At the DFT (r2SCAN) level, Ti5Na4O12 (C2/m) shows a calculated band gap of 2.0 eV. According to hybrid DFT (HSE06), Ni2MgF6 (P4_2/mnm) has a calculated band gap of 6.5 eV. At the r2SCAN+rVV10 level, Nb3CuO8 (C2/m) shows a volume per atom of 16 Å³ per atom. In experiments on Nb3CuO8 (P21/c), the volume is 11.67 Å³/atom (diffraction). According to r2SCAN+rVV10, Si2Te3 (P-31m) has a mass per unit volume of 5.15 g/cm³, an energy relative to competing phases of 97 meV per atom, an energy of cohesion of 3.43 eV/atom and a DOS at the Fermi level of 0.41 per eV per atom. Experimentally, Si2Te3 (hexagonal, P-31c) has a density of 4.5 g/cm³.